Computed values

DFT-LDA predicts that InGa3O6 (space group Cm) (at 3 GPa) (remark: doubtful) has a harmonic average of the effective mass of holes over crystal directions of 0.828 m_e.

DFT-LDA gives Al4N3P (space group Pm) a harmonic average of the effective mass of holes over crystal directions of 0.388 m_e.

r2SCAN meta-GGA predicts that K2SnGeCl6 (space group Pm) (-1.5% biaxial strain in the (100) plane) (remark: doubtful) has a harmonic average of the effective mass of holes over crystal directions of 1.160 m_e.

GLLB-SC predicts that PbZnTe2 (space group P3m1) has a harmonic average of the effective mass of holes over crystal directions of 0.741 m_e.

r2SCAN meta-GGA gives Cd5S2Se2Te (space group I-4m2) (remark: doubtful) a harmonic average of the effective mass of holes over crystal directions of 0.296 m_e.

DFT (PBE) predicts that AlGaN3Y (space group Cm) (-1.5% strain applied along the [100] axis) has a harmonic average of the effective mass of holes over crystal directions of 1.214 m_e, an energy difference ΔE with respect to the unstrained lattice of 1.471 meV/atom and a uniaxial stress σ (positive in tension) of -2.325 GPa.

DFT (PBE) gives GeSi2 (space group C2/m) (+3% [100] uniaxial strain, lateral dimensions fixed) a harmonic average of the effective mass of holes over crystal directions of 0.160 m_e, an energy difference ΔE with respect to the unstrained lattice of 9.478 meV/atom and a uniaxial stress σ (positive in tension) of 4.588 GPa.

DFT (PBE) gives Ge3N8Sn3 (space group C2) (+1% strain applied along the [100] axis) (remark: doubtful) a harmonic average of the effective mass of holes over crystal directions of 1.554 m_e.

When ClFPb (P4/nmm) at ambient pressure is measured, the melting point is 874 K. DFT (PBEsol) gives matlockite ClFPb (P = 6 GPa) a harmonic average of the effective mass of holes over crystal directions of 0.786 m_e and a temperature of fusion (T_fus) of 1236 K.

DFT (PBEsol) predicts that MnO6Se2 (space group P21/c) (+3% strain applied along the [001] axis) has a harmonic average of the effective mass of holes over crystal directions of 3.082 m_e, a highest spin moment of any atom of 2.675 μ_B, an energy difference ΔE with respect to the unstrained lattice of 1.496 meV/atom and a uniaxial stress σ (positive in tension) of 1.328 GPa.

Experiment gives Bi2Se3 (R-3m) at ambient pressure a hole mass of 0.12 m_e. DFT (PBEsol) gives Bi2Se3 (space group Pnma) (P = 6 GPa) (remark: doubtful) a harmonic average of the effective mass of holes over crystal directions of 0.460 m_e.

DFT (PBE) gives AlN3ScY (space group C2/m) (P = 1.5 GPa) a harmonic average of the effective mass of holes over crystal directions of 0.409 m_e.

PBE+D4 predicts that As2Mg4O9 (space group P-3c1) (remark: doubtful) has a harmonic average of the effective mass of holes over crystal directions of 2.696 m_e.

r2SCAN meta-GGA gives As3N5 (space group Imm2) (-1.2% isotropic strain within the (100) plane) a harmonic average of the effective mass of holes over crystal directions of 1.406 m_e, an energy difference ΔE with respect to the unstrained lattice of 2.249 meV/atom and a mean in-plane normal stress in the tension-positive convention of -2.261 GPa.

r2SCAN meta-GGA predicts that Al2O6TiY (space group I-42m) has a harmonic average of the effective mass of holes over crystal directions of 2.150 m_e and a highest spin moment of any atom of 0.754 μ_B.

DFT-LDA gives BiCa2NbO6 (space group Pmm2) (remark: doubtful) a harmonic average of the effective mass of holes over crystal directions of 1.145 m_e.